According to PET-OMAD-S (machine-learned potential), hafnium(IV) oxide in P42/nmc has an average volume per atom of 10.9 Å³ per atom. As measured, HfO2 (P21/c) has a volume of 11.53 Å³/atom (diffraction).
According to GW (G₀W₀@PBEsol), Sr2TlAsI2 in P-6m2 has a computed minimum vertical band gap of 1.231 eV.
At the PBEsol level, IrPdNi2Si4 in Pm (+2% biaxial strain in the (010) plane) shows a lattice constant a of 5.363 Å, a b-axis length of 3.297 Å, a cell length c of 6.015 Å, a calculated density of 8.251 g/cm³, a nearest-neighbor distance averaged over all atoms of 2.339 Å and a shortest Ni–neighbor distance in the first coordination shell of 2.277 Å.
According to r2SCAN, Co4IrSi10 in C2/m has an average volume per atom of 13.0 Å³ per atom.
At the PBE level, Cs2MoNaF6 in Fm-3m (remark: doubtful) shows a me* of 7.57 m0.
According to PBE+D3(BJ), ReSSe in P-6m2 has a B0 of 40 GPa.
According to optB88-vdW, ordered LaCl1.5I1.5 in Amm2 (+1.5% uniaxial strain along [100]) has a total energy per atom referenced to zero strain of 0.924 meV per atom and a σ (uniaxial, tension positive) of 0.585 GPa.
According to PBEsol, SmRu3Si2 in P6/mmm has an electronic density of states near the Fermi level (within about 0.2 eV) of 2.022 states/eV per atom, a spin polarization near EF of 61.70 % and a maximum local spin moment of 5.276 Bohr magnetons.
At the PET-MAD-S 1.6 (machine-learned potential) level, rutile-type zirconium(IV) oxide (+3.6% biaxial strain in the (001) plane) shows a lowest Γ-point phonon frequency excluding acoustic modes (imaginary reported as negative) of 124.7 1/cm.
According to mBJ, ordered Ge0.3Si0.7 in R3m (+3% biaxial strain in the (0001) plane) has a computed minimum vertical band gap of 1.060 eV.
At the PBE level, GeSiCSn in Cm (+1% uniaxial strain along [001]) shows an average volume per atom of 18.9 Å³ per atom.
According to HSE06, PbTiN2 in P-6m2 has a magnetization M of 0.37 μB per atom.
According to HSE06@PBE, W3MoO12 in P4 has a computed minimum vertical band gap of 2.355 eV.
According to EAM (force field), CoPdNi2 in I4/mmm has a c44 of 86.53 GPa and a ν_VRH of 0.342.
At the GFN1-xTB (tight binding) level, 3R-MoSSe in R3m (+2% biaxial strain in the (0001) plane) (remark: doubtful: it relaxed to a cell whose proportions differ from the given one's by over 8%) shows a me* of 0.85 m0.
According to PBEsol, CrFePtPd in Pmm2 (+1.12% shear strain between [001] and [010]) has an electronic density of states near the Fermi level (within about 0.4 eV) of 0.951 states/eV per atom, a maximum local spin moment of 2.813 Bohr magnetons, a total energy per atom referenced to zero strain of 0.745 meV per atom and a tangential stress of 1.579 GPa.
At the SevenNet-0 (machine-learned potential) level, ScNbFe4 in F-43m shows an average volume per atom of 13.5 Å³ per atom.
At the HSE06 level, AlBN2 in P-3m1 shows a computed minimum vertical band gap of 3.442 eV.
At the PBEsol level, Sr2BiTaO6 in Amm2 shows a longest Bi bond length in the first coordination shell of 2.345 Å.
At the PBEsol level, Th3B2C3 in P2/m (+1% uniaxial strain along [001]) shows an electronic density of states near the Fermi level (within about 0.2 eV) of 0.372 states/eV per atom, a total energy per atom referenced to zero strain of 1.625 meV per atom and a σ (uniaxial, tension positive) of 3.334 GPa.
According to PBE, LaPdGa6 in P4/mmm has a lattice constant a of 4.432 Å, a cell length c of 7.998 Å, a calculated density of 7.016 g/cm³, a nearest-neighbor distance averaged over all atoms of 2.656 Å, a shortest Pd–neighbor distance in the first coordination shell of 2.600 Å and a longest Pd bond length in the first coordination shell of 2.600 Å. Experiment gives LaPdGa6 (P4/mmm) a = 4.376, c = 7.923 Å (single crystal, single-crystal X-ray diffraction).
According to revPBE, V2Cl in C222 has an electronic density of states near the Fermi level (within about 0.2 eV) of 1.008 states/eV per atom and a Fermi-surface average of vF of 2.313 10⁵ m/s.
According to r2SCAN, zinc-blende cadmium(II) telluride (on the lattice of HgTe) (remark: without LO-TO splitting) has a highest-frequency Γ mode without LO–TO splitting of 135 1/cm. Measurements on unstrained CdTe (F-43m) find a highest zone-centre phonon of 141 cm⁻¹ (Raman scattering).
According to PBE, AgCuAl2 in P-6m2 (-1.5% biaxial strain in the (0001) plane) has an electronic density of states near the Fermi level (within about 0.2 eV) of 0.228 states/eV per atom and a half-trace of the in-plane stress tensor (compression negative) of -3.283 GPa.
At the WC level, Hf8Mo4CN3 in P-3m1 (remark: doubtful: it includes the strain energy of another functional's geometry) shows a heat of formation of -0.77 eV/atom.
According to MACE-MPA-0 (machine-learned potential), CdZn6O7 in Imm2 has an isotropic shear modulus μ (Hill approximation) of 36.56 GPa, an E_VRH of 99.59 GPa, a ν_VRH of 0.362, a longitudinal wave speed cL in a polycrystal of 5.475 km/s, an isotropic aggregate VS of 2.547 km/s and a Debye temperature derived from elastic moduli of 363.4 K.
At the PBE level, Ca2SnSb in Amm2 shows an electronic density of states near the Fermi level (within about 0.2 eV) of 0.562 states/eV per atom and a Fermi-surface average of vF of 4.783 10⁵ m/s.
At the PBE level, CaNi2Se4 in Fd-3m shows an average volume per atom of 22.7 Å³ per atom.
According to revPBE, Zr5CrN6 in Pmmm has a magnetization M of 0.22 μB per atom.
According to PBEsol, HfTaC2 in P4/mmm has an average volume per atom of 11.5 Å³ per atom.
According to SevenNet-l3i5+D3(BJ) (machine-learned potential), Ti2PtNiGe2 in P-4m2 (remark: without LO-TO splitting) has a highest-frequency Γ mode without LO–TO splitting of 291 1/cm.
According to PET-OMat-S (machine-learned potential), Cs2TlNiF6 in Fm-3m has an isotropic shear modulus μ (Hill approximation) of 22.69 GPa, an E_VRH of 58.75 GPa, a c11 of 86.44 GPa, a c12 of 28.29 GPa, a c44 of 19.20 GPa and a ν_VRH of 0.295.